* GaFePdHf in F-43m: r2SCAN (remark: not the ground state) net spin moment 0.34 Bohr magnetons per atom
* CuCo7Ta3Nb in P3m1, sheared by +1.5% between the [1-100] and [0001] axes: PBEsol net spin moment 0.19 Bohr magnetons per atom
* V2MnS2Se2 in C2/m, all spins aligned parallel: LDA net spin moment 0.28 Bohr magnetons per atom
* EuCuSBr in P4/nmm: HSE06 net spin moment 1.75 Bohr magnetons per atom
* Co2Pt in Fd-3m: LDA net spin moment 1.26 Bohr magnetons per atom
* Al2Ru7 in P-3m1, same cell size and shape as Fe7Al2: BEEF-vdW net spin moment 0.13 Bohr magnetons per atom
* Pd5V in Cmmm: LDA net spin moment 0.13 Bohr magnetons per atom
* Rh5Ir5Mn2 in Pmmm: vdW-DF-C09 net spin moment 0.32 Bohr magnetons per atom
* Pd3Au4Mn2 in C2/m: PBEsol (remark: not the ground state) net spin moment 0.95 Bohr magnetons per atom
* Ag14CoAl in Cmmm: HSE12s net spin moment 0.13 Bohr magnetons per atom
* Mn3Co2PtIr2 in Fmm2: HSE06 (remark: not the ground state) net spin moment 0.00 Bohr magnetons per atom
* Ni9Fe2Ge in P4/mmm: HSE06 net spin moment 1.17 Bohr magnetons per atom
* Hf2CuCeN4 in Cmcm: GAM net spin moment 0.08 Bohr magnetons per atom
* Pt6NiFe in I4/mmm: rSCAN net spin moment 0.82 Bohr magnetons per atom
* ZnIr4Co in P4/mmm, same cell size and shape as CoPt4Zn: PBEsol net spin moment 0.23 Bohr magnetons per atom
* Pd3Fe5Mn2 in P2/m: PBEsol+SOC (remark: doubtful) net spin moment 0.92 Bohr magnetons per atom
* BaLaNiSbO6 in Cm: PBEsol+U net spin moment 0.20 Bohr magnetons per atom
* Ni3CoPt4Mn in Imm2: r2SCAN net spin moment 1.00 Bohr magnetons per atom
* Co5Pd in P-3m1, on the lattice of Ir5Pd: LAK net spin moment 1.68 Bohr magnetons per atom
* CuPdPtNi in F-43m: PBEsol net spin moment 0.33 Bohr magnetons per atom
* Co3Al in Pm-3m: LDA net spin moment 0.92 Bohr magnetons per atom
* GaCoMn2 in P4/mmm: PBEsol net spin moment 1.85 Bohr magnetons per atom [expt.: GaCoMn2 (F-43m): saturation moment per atom 0.505 μB (polycrystal, SQUID magnetometry at 5 K in 5 T)]
* InFe4Ti in F-43m: WC (remark: doubtful) net spin moment 0.98 Bohr magnetons per atom
* half-Heusler SnPtMn: r2SCAN+SOC net spin moment 1.29 Bohr magnetons per atom [expt.: saturation moment per atom 1.17 μB (ground state)]
* Sn2V2SSe7 in P3m1: rev-vdW-DF2 net spin moment 0.06 Bohr magnetons per atom
* NiRh2Cs2S4 in Cmcm: SCAN+rVV10 net spin moment 0.22 Bohr magnetons per atom
* CrCa2SbO6 in C2/m, all spins aligned parallel: optPBE-vdW net spin moment 0.30 Bohr magnetons per atom [expt.: CrCa2SbO6 (P21/c): saturation moment per atom 0.236 μB (powder, 5 K, magnetometry)]
* Co6Ir3MoNb2 in Pmmm, +2.4% biaxial strain in (001), no Poisson relaxation: PBEsol net spin moment 0.11 Bohr magnetons per atom
* Co4Rh in I4/m: LDA net spin moment 1.22 Bohr magnetons per atom
* Al3CrCd2O8 in R-3m, sheared by +3.38% between the [11-20] and [0001] axes: PBEsol0 net spin moment 0.21 Bohr magnetons per atom
* Zn2Ni9Fe in P4/mmm, -3% (001) biaxial strain: GAM net spin moment 0.60 Bohr magnetons per atom
* AlMoF6 in Fm-3m: PBEsol net spin moment 0.38 Bohr magnetons per atom